Simulation summary

## AgCuHgSnS4 (I-4, tetragonal)
WC results
average volume per atom: 22.7 Å3/atom

## 4H hexagonal Ag, +1.2% uniaxial strain along [11-20]
EAM (force field) results
average volume per atom: 17.2 Å3/atom
experiment: unstrained Ag (P63/mmc): volume 18.04 Å³/atom (diffraction)